DFT results

cubic Au1 Na3 Te2 [I4132] by M08-SO -> theoretical smallest direct gap 4.176 eV
Zn2Sb2O7 [C2/m], +2.4% uniaxial strain along [001] by revTPSS -> theoretical smallest direct gap 2.039 eV
ZrSe2 [R-3m] by HSEsol -> theoretical smallest direct gap 1.782 eV; vs experiment: ZrSe2 (P-3m1): smallest direct gap 1.61 eV
Cd3MgS3Te [P3m1], at 4 GPa by WC (remark: doubtful: the gap is so narrow that the bands may be crossed or inverted) -> theoretical smallest direct gap 0.139 eV